We ran GFN1-xTB (tight binding) on tetragonal BeTe (P4₂/mnm) and found that its average volume per atom is 22.6 Å³/atom.
When tetragonal AgPd₂Zn (P4/mmm) is calculated with BLYP, the average volume per atom is 16.5 Å³/atom.
We ran SG4 on rhombohedral Ca₂RhZn₃ (R-3m) and found that its average volume per atom is 18.3 Å³/atom.
We ran hybrid DFT (HSE06) on hexagonal Cl₃CoTl (P6₃/mmc) ((10-10) plane strained biaxially by -1.6%) and found that its average volume per atom is 25.3 Å³/atom.
We ran hybrid DFT (HSE06) on tetragonal SSeTe₂Zn₄ (I-42m) and found that its average volume per atom is 25.1 Å³/atom.
We ran hybrid DFT (HSE06) on Hf2CSn (R-3m) and found that its average volume per atom is 17.5 Å³/atom.
We ran SevenNet-0 (machine-learned potential) on RbPtO6Cl (P312) (-1% uniaxial strain along [0001]) and found that its average volume per atom is 15.3 Å³/atom.
We ran rigid-ion Morse (force field) on orthorhombic BaMgO₂ (Pnma) and found that its average volume per atom is 15.8 Å³/atom.
When In2AlGaP2Sb2 (Cm) is calculated with DFT (r2SCAN), the average volume per atom is 27.2 Å³/atom.
We ran HSE06+D3(BJ) on trigonal HfS₂Se₄Zr₂ (P3m1) (under an applied pressure of 1.5 GPa) and found that its average volume per atom is 22.2 Å³/atom.
When rhombohedral Bi₂O₆PdSr (R3) is calculated with DFT-PBEsol, the average volume per atom is 14.8 Å³/atom.
When orthorhombic O₄SbSc (Cmmm) (under uniaxial strain of +1.6% in the [010] direction) is calculated with DFT-PBEsol, the average volume per atom is 12.1 Å³/atom.
We ran PET-OMAD-S (machine-learned potential) on Ir2CuZn (P4mm) and found that its average volume per atom is 13.3 Å³/atom.
We ran hybrid DFT (HSE06) on Al5InAs6 (P-31m) (-1% uniaxial strain along [1-100]) and found that its average volume per atom is 18.8 Å³/atom.
We ran SevenNet-0 (machine-learned potential) on SrCdC2N4 (Cmcm) and found that its average volume per atom is 16.8 Å³/atom.
When Mg4ZnCdS6 (C2/m) (at 10 GPa) is calculated with DFT (r2SCAN), the average volume per atom is 16.2 Å³/atom.
When rhombohedral CaLuS₂ (R-3m) is calculated with rev-vdW-DF2, the average volume per atom is 20.6 Å³/atom.
When rhombohedral Mg₂SeTe₃Zn₂ (R3m) (under uniaxial strain of -1% in the [11-20] direction) is calculated with hybrid DFT (HSE06), the average volume per atom is 29.4 Å³/atom.
We ran DFT (r2SCAN) on monoclinic F₈SrY₂ (C2/m) and found that its average volume per atom is 13.2 Å³/atom.
We ran hybrid DFT (HSE06) on cubic LiMgPtSb (F-43m) and found that its average volume per atom is 16.9 Å³/atom.
When Ge4SSe2Te (Cmmm) is calculated with DFT-PBEsol, the average volume per atom is 21.8 Å³/atom.
When BaCN2 (R-3m) (-0.5% biaxial strain in the (0001) plane) is calculated with DFT (r2SCAN), the average volume per atom is 20.3 Å³/atom.
When orthorhombic O₂S (Aea2) (under an applied pressure of 1 GPa) is calculated with rVV10, the average volume per atom is 16.0 Å³/atom. Experiment gives O2S (Aea2) at ambient pressure a volume of 18.45 Å³/atom (143 K, diffraction).
We ran PET-OMAD-S (machine-learned potential) on Mg2SeTe (R-3m) (at 4 GPa) and found that its average volume per atom is 21.5 Å³/atom.
We ran HSE06+D3 on rhombohedral CO₃Sb (R-3m) and found that its average volume per atom is 13.2 Å³/atom.
We ran SevenNet-l3i5 (machine-learned potential) on orthorhombic FePd (Fddd) and found that its average volume per atom is 13.8 Å³/atom.
When trigonal CoCs₂FS₂ (P-3m1) is calculated with LDA+U, the average volume per atom is 20.2 Å³/atom.
When orthorhombic BrClO₄Pb₂Sb₂ (Amm2) (under uniaxial strain of +0.8% in the [001] direction) is calculated with DFT (r2SCAN), the average volume per atom is 19.7 Å³/atom.
We ran hybrid DFT (HSE06) on Ga3In2As4Sb (Cm) and found that its average volume per atom is 26.2 Å³/atom.
When monoclinic AlGa₃N₃P (Pm) (under uniaxial strain of +0.8% in the [100] direction) is calculated with DFT-PBEsol, the average volume per atom is 13.1 Å³/atom.
We ran r2SCAN+rVV10 on cubic FeIr₇ (Fm-3m) (remark: not the ground state) and found that its average volume per atom is 13.9 Å³/atom.
When orthorhombic Al₂NP (Pmm2) is calculated with DFT (r2SCAN), the average volume per atom is 14.7 Å³/atom.